Simulation summary

Compound  System  experiment  Theory  Remark  Result
cubic boron arsenide  +3.6% uniaxial strain along [111]  unstrained BAs (cubic (zinc blende), F-43m): band gap 1.82 eV (single crystal, 300 K, UV-visible absorption)  GFN1-xTB (tight binding)  -  computed band gap 1.18 eV
AlB2-type tantalum diboride  -  -  DFT-PBE  without LO-TO splitting  highest zone-center phonon frequency 793 cm⁻¹